Computed values

We ran HSE06 hybrid DFT on calcium iridium phosphide (CaIr₂P₂) [P3₂21, #154] and found that its theoretical band gap is 0.72 eV.

We ran r2SCAN+rVV10 on CuIn₃Sb₂Te₂ [P4̄m2, #115] and found that its theoretical band gap is 0.11 eV.

We ran HSE06 hybrid DFT on Y₃₆W₅TeO₇₂ [P1̄, #2] and found that its theoretical band gap is 4.57 eV.

When HoRhO₃ perovskite is calculated with HSE06 hybrid DFT (remark: 4f levels left out), the theoretical band gap is 2.70 eV.

When barium strontium niobium oxide (Ba₃SrNb₂O₉) [P6₃/m, #176] is calculated with HSE06 hybrid DFT, the theoretical band gap is 5.18 eV.

We ran r2SCAN meta-GGA on BaSiP₂ [I4̄2d, #122] and found that its theoretical band gap is 1.11 eV.

When Ti3N2 [P-3m1] is calculated with r2SCAN meta-GGA, the theoretical band gap is 0.00 eV.

We ran HSE06 hybrid DFT on barium calcium gallium oxide (Ba₇CaGa₃₂O₅₆) [C2, #5] and found that its theoretical band gap is 4.22 eV.

We ran DD-RSH-CAM with spin-orbit coupling on orthorhombic barium indate and found that its theoretical band gap is 3.26 eV. Experimentally, Ba2In2O5 (Ima2) has an optical gap of 2.94 eV (at an unstated temperature, by diffuse reflectance spectroscopy, on a polycrystal).

We ran r2SCANh on Sr24Ge7O36(CO4) [I-4m2] and found that its theoretical band gap is 4.53 eV.

When zirconium tungsten oxide (Zr₁₅WO₃₂) [P1, #1] is calculated with HSE06 hybrid DFT, the theoretical band gap is 2.28 eV.

When Zn₂GaO₂N [Cmc2₁, #36] is calculated with HSE06 hybrid DFT, the theoretical band gap is 2.41 eV.

When the Ta-W compound Ta₃W₂ [I4/mmm, #139] is calculated with r2SCAN+rVV10, the theoretical band gap is 0.00 eV.

When RbCdGeAs2 [P-1] is calculated with DD-r2SCANH with spin-orbit coupling, the theoretical band gap is 1.54 eV.

We ran HSE06 hybrid DFT on strontium gold selenide (SrAu₂Se₂) [I4₁/amd, #141] and found that its theoretical band gap is 2.41 eV.

We ran r2SCAN meta-GGA on the La-Pd-Al compound La₂Pd₄Al₃ [C2/m, #12] and found that its theoretical band gap is 0.00 eV.